First-principles data

When Hg₂Cd₂SSeTe₂ (Amm2, no. 38) is calculated with SCAN (remark: doubtful: it includes the strain energy of another functional's geometry), the formation energy referenced to the Amm2 phases of Hg₄SSeTe₂ and Cd₄SSeTe₂ is 5.472 meV per atom. We ran LDA on Ga₂S₅ (C2/m, no. 12) and found that its volume per atom is 19.8 A^3/atom. When CdTlFBr₂ (P2₁/m, no. 11) (+1% biaxial strain in the (001) plane) is calculated with r2SCAN+rVV10, the total energy per atom referenced to zero strain is 0.508 meV per atom and the mean in-plane normal stress in the tension-positive convention is 0.327 GPa. When PdPtCl6 (R-3) is calculated with PET-MAD-S 1.6 (machine-learned potential), the lowest optical phonon frequency at Γ (imaginary shown as negative) is 116.2 cm-1. When Ag₃Y₂ (I4/mmm, no. 139) (on the lattice of Sc2Ag3) is calculated with HISS, the calculated energy band gap is 0.00 eV. When NiTa₃ (Pm3̄n, no. 223) (on the lattice of Ta3Pd) is calculated with PBEsol, the average DOS within approximately ±0.2 eV of the Fermi level is 1.032 states/eV per atom and the maximum atom-resolved spin moment is 0.000 μ_B. When GeSi₇ (I4̄2m, no. 121) (+3% biaxial strain in the (001) plane, other dimensions held) is calculated with HSE06, the calculated energy band gap is 0.92 eV. We ran HSE06 on AlNiCaSi₂ (I4̄m2, no. 119) and found that its elastic constant C33 is 224.0 GPa, its elastic constant C44 is 72.79 GPa, its Poisson's ratio νH in the Hill approximation is 0.237, its polycrystalline longitudinal sound velocity is 7.123 km s⁻¹, its transverse sound velocity vt of the polycrystalline aggregate is 4.182 km s⁻¹ and its Debye temperature (elastic) is 543.0 K. We ran PBEsol on K2CaGe2S4 (C2/m) and found that its B0 is 29 GPa. When Ga₂SiTe (I4̄2d, no. 122) (-2% uniaxial strain along [001]) is calculated with PBEsol (remark: without LO-TO splitting), the top zone-centre optical mode is 401 cm-1. We ran r2SCAN on AlB2N3 (Imm2) (-0.5% uniaxial strain along [010]) and found that its lattice parameter along the a axis is 2.724 Å, its unit cell dimension b is 8.135 Å, its c-axis length is 3.923 Å, its density is 3.463 g/cm^3, its average nearest-neighbor distance ⟨dNN⟩ is 1.612 Å and its smallest first-neighbour distance of aluminum is 1.818 Å. We ran PBEsol+SOC on Au2ZrAl (P4/mmm) (on the lattice of Au2AgAl) (remark: doubtful) and found that its average DOS within approximately ±0.2 eV of the Fermi level is 0.639 states/eV per atom. We ran MACE-MPA-0 (machine-learned potential) on LaInS2 (R-3m) and found that its elastic constant C44 is 11.83 GPa, its Poisson's ratio νH in the Hill approximation is 0.286, its polycrystalline longitudinal sound velocity is 3.565 km s⁻¹, its transverse sound velocity vt of the polycrystalline aggregate is 1.950 km s⁻¹ and its Debye temperature (elastic) is 208.3 K. When Ge₄Se₃S (Cm, no. 8) is calculated with r2SCAN, the orientationally averaged effective hole mass (harmonic average) is 1.837 mₑ, the shear modulus (VRH average) is 7.04 GPa, the Hill-averaged Young's modulus is 18.24 GPa, the Poisson's ratio νH in the Hill approximation is 0.295 and the polycrystalline longitudinal sound velocity is 2.442 km s⁻¹. When TiSSe (P6₃mc, no. 186) (on the lattice of SnSSe) is calculated with rVV10, the calculated lowest direct band-gap energy E_dir is 0.169 eV. When TaGeSb (P4/nmm, no. 129) is calculated with PBEsol, the lowest optical phonon frequency at Γ (imaginary shown as negative) is 78.45 cm-1, the phonon-induced electrical resistivity parallel to the basal plane at room temperature is 40.55 micro-ohm cm, the phonon-limited electrical resistivity ρc at room temperature is 68.00 micro-ohm cm, the dimensionless electron–phonon coupling λel-ph is 0.264 and the electronic mean free path at room temperature is 7.545 nm. We ran rVV10 on Sn₂ZrS₅Se (Cm, no. 8) and found that its B0 is 34 GPa. We ran HISS on Zn₂Ba₃Sb₄ (C2/m, no. 12) and found that its lowest optical phonon frequency at Γ (imaginary shown as negative) is 49.89 cm-1. When ZnCdMgS₃ (R3m, no. 160) (-1% uniaxial strain along [11-20]) is calculated with r2SCAN (remark: without LO-TO splitting), the top zone-centre optical mode is 367 cm-1. When GeCl₃ (R3̄, no. 148) (on the lattice of SiCl3) is calculated with HSE06+D3, the lowest optical phonon frequency at Γ (imaginary shown as negative) is 31.45 cm-1. We ran SG4 on Y₂Cl₃I₃ (P6̄, no. 174) and found that its orientationally averaged effective hole mass (harmonic average) is 0.572 mₑ. We ran RPA@r2SCAN on SrO (P6₃/mmc, no. 194) (started as P63/mmc) and found that its enthalpy of formation is -2.94 eV/atom. Measurements on SrO (Fm-3m) find a formation enthalpy of -3.068 eV/atom (298 K, Kubaschewski thermochemical tables). We ran PBEsol on Cd₃Ca₂Se₄Te (Cm, no. 8) (+0.75% uniaxial strain along [100]) and found that its lowest optical phonon frequency at Γ (imaginary shown as negative) is 30.82 cm-1. When TlYK₂I₆ (R3, no. 146) is calculated with PBEsol (remark: without LO-TO splitting), the top zone-centre optical mode is 153 cm-1.